Relaxed structures from a DFT study of Ba on Mg's site in MgO (Fm-3m)

They can include metastable forms and reference structures, such as a clean host or a free molecule. Learned potentials proposed many of the starting structures, and made any amorphous part.

A periodic cell (BaMg38O39, charge +4), relaxed in DD-RSH-CAM with forces of up to 0.15 eV/Å left:
78
Lattice="-6.306 4.204 6.306 -6.306 -6.306 4.204 6.306 4.204 6.306" pbc="T T T"
O -2.119 -2.05 2.081
Mg -2.087 0.078 2.22
O -0.011 0.016 2.315
Mg -4.004 -4.002 4.182
O -4.251 -2.089 4.181
Mg -2.09 -2.029 4.207
Mg -4.214 -0.004 4.195
O -2.149 0.035 4.249
Mg -2.084 2.139 4.223
O 0.013 2.138 4.241
Mg 2.096 2.151 4.226
Mg -0.004 0.046 4.268
O -4.284 2.171 4.373
O -6.313 -2.192 6.23
O -4.241 -4.197 6.258
Mg -4.199 -2.139 6.3
O -2.124 -2.123 6.259
Mg -6.261 -0.219 6.316
O -4.222 -0.092 6.303
Mg -2.05 -0.064 6.286
O 0.004 0.01 6.282
Mg -3.911 1.791 6.323
O -2.033 2.115 6.309
Mg 0.016 2.08 6.311
O 2.096 2.152 6.329
Ba -5.85 3.747 6.309
Mg -1.906 4.165 6.309
O 0.019 4.192 6.325
Mg -6.368 -4.237 6.417
O -6.665 1.698 6.384
Mg -2.082 -2.046 8.297
Mg -0.062 -0.022 8.3
O -2.165 0.061 8.337
O -4.275 2.187 8.27
O -8.382 -2.098 8.395
Mg -6.303 -2.126 8.419
Mg -8.374 -0.037 8.412
O -6.298 -0.05 8.419
Mg -4.231 -0.043 8.398
Mg -2.073 2.139 8.391
Mg 2.084 2.131 8.407
O -2.081 4.229 8.434
Mg 0.002 4.201 8.402
O 2.131 4.242 8.376
O -4.167 -2.102 8.456
O -0.002 2.069 8.452
Mg -6.364 2.013 8.575
Mg -4.119 4.278 8.595
Mg -0.05 6.244 10.325
Mg -4.352 -2.066 10.516
O -10.116 -1.731 10.484
O -1.646 -1.509 10.501
O -0.595 -0.457 10.504
O -8.368 0.011 10.49
Mg -6.306 -0.001 10.52
O -4.269 0.034 10.485
Mg -2.372 0.271 10.479
O -6.316 2.1 10.533
Mg -4.26 2.183 10.525
O -2.124 2.171 10.482
Mg -0.031 2.257 10.473
Mg -2.092 4.221 10.528
O 0.008 4.225 10.492
O -4.175 4.246 10.567
O -2.1 6.364 10.57
Mg -6.308 2.077 12.543
Mg -8.398 0.007 12.591
O -6.299 -0.029 12.57
Mg -4.218 0.01 12.598
O -4.188 2.107 12.565
Mg -2.098 2.084 12.611
Mg -4.255 4.185 12.612
O -2.092 4.161 12.634
Mg -2.295 6.11 12.632
O -2.17 0.043 12.678
O -6.314 2.109 14.499
Mg -4.117 2.154 14.536
O -4.245 4.217 14.74
